Simulation summary

## C2 Hf3 (R-3m)
PBEsol results
volume: 15 Å³/atom

## Ca2 O4 Pd1 (Cmmm)
r2SCAN results
volume: 14 Å³/atom

## Mg2 O3 Zn1 (I4/mmm), +0.8% [001] uniaxial strain
TM results
volume: 10 Å³/atom

## Al2 Cu1 Pd1 (Fm-3m)
LDA results
volume: 13 Å³/atom

## Al3 Ni5 (Cmmm)
EAM (force field) results
volume: 11 Å³/atom

## ordered Si0.5Ge0.25Sn0.25 (P3m1), (10-10) in-plane biaxial strain of -2%
PBEsol results
volume: 23 Å³/atom

## Ga6 In1 P7 (R3m), (0001) in-plane biaxial strain of -1%
r2SCAN+rVV10 results
volume: 21 Å³/atom

## Al1 B2 Ga2 P5 (R3m)
r2SCAN+rVV10+SOC results
volume: 17 Å³/atom

## Ag1 La1 O1 (P4/nmm)
optB88-vdW results
volume: 21 Å³/atom

## In2 Pd1 Rh1 (Fm-3m)
PBEsol results
volume: 17 Å³/atom

## Br1 La1 Se1 (P4/nmm)
HSE06+D3 results
volume: 27 Å³/atom

## Al1 In2 N6 Sc3 (P2/m)
PBEsol results
volume: 11 Å³/atom

## CsInBr2 (R-3m), +0.75% biaxial strain in the (0001) plane
BLYP results
volume: 48 Å³/atom

## TaPtS3Se (Pm)
r2SCAN+D3(BJ) results
volume: 20 Å³/atom

## Bi1 Lu1 O4 (C2/c)
HSE06 results
volume: 13 Å³/atom

## Hf1 N4 Ta4 Zr3 (I4mm)
OFR2 results
volume: 14 Å³/atom

## half-Heusler MgPtSb
vdW-DF-cx results
volume: 21 Å³/atom

## In1 Ti1 Zr4 (P4/mmm)
r2SCAN results
volume: 22 Å³/atom

## B1 V1 (Pnma)
PBEsol results
volume: 9 Å³/atom
experiment: B1 V1 (Cmcm): volume = 9.16 Å³/atom (295 K, diffraction)

## As1 Cu1 Y1 (P6_3/mmc)
PBEsol results
volume: 18 Å³/atom

## Ga1 K2 Se6 Tl1 (Cm)
HSE06 results
volume: 31 Å³/atom

## C1 N3 Ti1 W3 (Amm2)
HSE06 results
volume: 10 Å³/atom

## Ta3VC2Si2 (Pm)
SevenNet-l3i5 (machine-learned potential) results
volume: 13 Å³/atom

## In5 Ir1 La1 (P4/mmm)
PBEsol results
volume: 24 Å³/atom

## Al2 In3 N8 Sc3 (P2/m)
r2SCAN+D3(BJ) results
volume: 11 Å³/atom

## Mg5 S2 Se1 Te2 (Imm2)
PET-MAD-S 1.6 (machine-learned potential) results
volume: 27 Å³/atom

## O5 Ta2 (Pmmn), P = 5 GPa
r2SCAN results
volume: 14 Å³/atom
experiment: O5 Ta2 (Pmmm) at ambient pressure: volume = 12.73 Å³/atom (diffraction)

## TlCuAgInCl6 (R3)
r2SCAN results
volume: 28 Å³/atom

## Ba4 Ge4 Mn1 Zn3 (I-42m)
PBEsol results
volume: 25 Å³/atom

## SnPt3Se8 (C2/m)
r2SCAN+D3(BJ)-ATM results
volume: 23 Å³/atom

## Al2 Mo1 Pt1 (P4/mmm), (001) in-plane biaxial strain of -2%
rSCAN results
volume: 15 Å³/atom

## Al1 Ba1 Ga3 (I4mm)
MS2 results
volume: 22 Å³/atom